According to GFN1-xTB (tight binding), TiO₂-II (+3% biaxial strain in the (010) plane, other dimensions held) has a hole effective mass (harmonic mean over directions) of 1.085 m_0, an elastic strain energy of 17.12 meV atom⁻¹ and a mean in-plane normal stress in the tension-positive convention of 9.240 GPa. Measurements on unstrained TiO2 (anatase, I41/amd) find a hole mass of 0.8 m_e (298 K). At the DFT (PBEsol) level, CoNiSi4 (space group P4/mmm) shows an average volume per atom of 12.7 A^3/atom. At the optB88-vdW level, BiSbO₄ (space group P4̄m2) shows an average volume per atom of 13.7 A^3/atom. When BiSbO4 (C2/c) is measured, the volume is 12.86 Å³/atom (293 K, diffraction). According to rSCAN, BiMg₃ (space group Pm3̄m) (on the lattice of Mg3Sb) has a DOS within ~0.2 eV of E_F of 0.356 states/eV per atom.